Calculated properties

Cu2GaAlSe2S2 (C2), (100)-oriented surface | DFT-r2SCAN | surface formation energy 0.83 J/m^2
TiW3 (Immm), (015)-oriented surface | DFT-r2SCAN | surface formation energy 3.43 J/m^2
Sn5S6 (C2/m) | HSE06+D3 | density ρ 5.08 g/cc | ΔE vs. competing phases 117 meV per atom
CsEuMo2O8 (Pccm) | DFT-HSE06 | calculated minimum direct energy gap 3.16 eV
SnTe5 (P2/m) | DFT-r2SCAN | magnetic moment per atom 0.00 Bohr magnetons per atom
FeSi (Pm-3m), dilute P solute | DFT-PBEsol | P solution energy E_sol -0.24 eV | enthalpy of dissolution per P atom at saturation 1.12 eV | ΔV per P atom 0.8 Å^3
Mg2Hg2Te3Se (C2) | r2SCAN+rVV10 | density ρ 5.87 g/cc | ΔE vs. competing phases 69 meV per atom | E_coh 2.55 eV/atom
Mn5Fe5Ga2 (C2/m) | DFT-r2SCAN | maximum local moment m_max 3.80 μ_B | net magnetization 1.66 T | modulus of the electron spin polarization P(EF) 42 % | min(E_non-FM) − EFM -32 meV per magnetic atom
platinum digermanide (Pnnm) | r2SCAN, at 300 K with vibrations | mean atomic volume at T = 300 K (r²SCAN, lattice vibrations included) 17.97 Å³/atom; vs expt.: volume = 17.39 Å³/atom (diffraction)
Ti3V3C (Fd-3m), (100)-oriented surface | DFT-r2SCAN | surface formation energy 2.21 J/m^2
ZnSnAsP (I2_12_12_1) | DFT-HSE06 | calculated band gap 1.14 eV
FePd6Au (P4/mmm), (112)-oriented surface | DFT-r2SCAN (remark: on (112), with the saddle 0.71 eV below the gas) | ΔE‡_diss from H2S(g) (r²SCAN) 0.00 eV